Al₂PtCo [P4/mmm, no. 123] | PET-OMat-S (machine-learned potential) | mean atomic volume: 13.2 A^3/atom
Ta8BC3 [P422] | DFT-r2SCAN | mean atomic volume: 13.1 A^3/atom
Al₆NiCo₂Ru₃ [P3̄m1, no. 164] | SevenNet-0 (machine-learned potential) | mean atomic volume: 12.7 A^3/atom
CuCo [P6̄m2, no. 187] | MEAM (force field) | mean atomic volume: 11.6 A^3/atom
GaAlLa₂O₆ [R3̄, no. 148] | DFT-PBE | mean atomic volume: 11.7 A^3/atom
BaNi2As2 [C2/m] | DFT-PBEsol | mean atomic volume: 19.4 A^3/atom
FeLiRb₂F₆ [P3̄m1, no. 164] | DFT-PBE | mean atomic volume: 16.4 A^3/atom [measured: FeLiRb2F6 (R-3m): volume 14.37 Å³/atom (diffraction)]
Sc2AlN3 [I4/mmm] | DFT-PBE | mean atomic volume: 10.6 A^3/atom
InSb | CHGNet 0.3.0 (machine-learned potential) | mean atomic volume: 36.7 A^3/atom [measured: volume 33.98 Å³/atom (diffraction)]
ZnSiN₂ [R3m, no. 160] | PBE+D3(BJ) | mean atomic volume: 10.5 A^3/atom
Li₄PCl [R3̄m, no. 166] | MACE-MPA-0+D3(BJ) (machine-learned potential) | mean atomic volume: 16.1 A^3/atom
Hg4Se3S [P-43m] | revPBE | mean atomic volume: 30.9 A^3/atom
Ni₄Pd [C2/m, no. 12] | DFT-r2SCAN | mean atomic volume: 11.5 A^3/atom
layered hexagonal AlN [P63/mmc] | DFT-PBE | mean atomic volume: 10.0 A^3/atom [measured: AlN (P63mc): volume 10.43 Å³/atom (diffraction)]
MoW2O9 [Cmmm] | SevenNet-l3i5 (machine-learned potential) | mean atomic volume: 15.6 A^3/atom
ZnCd₂S₂Se [Imm2, no. 44] | Stillinger-Weber (force field) | mean atomic volume: 24.1 A^3/atom